Computed values

* SrLu2HfO6 (space group R-3), +2% biaxial strain in the (0001) plane: HSE06 electron effective mass 0.44 electron masses
* CsRbK$_4$I$_6$ (space group C2/m): PET-OMat-S (machine-learned potential) lowest optical phonon at the zone centre (negative if imaginary) 26.39 cm⁻¹
* ZnGa$_6$Al (space group P4/mmm), P = 10 GPa: HSE06 theoretical band gap 0.00 eV
* CCl$_3$F$_3$Si (space group C2/m), +1.6% axial strain in the [100] direction: r2SCAN+D3(BJ) volume 20.9 Å³ per atom; vs measured: unstrained CCl3F3Si (C2/m): volume 21.24 Å³/atom (diffraction)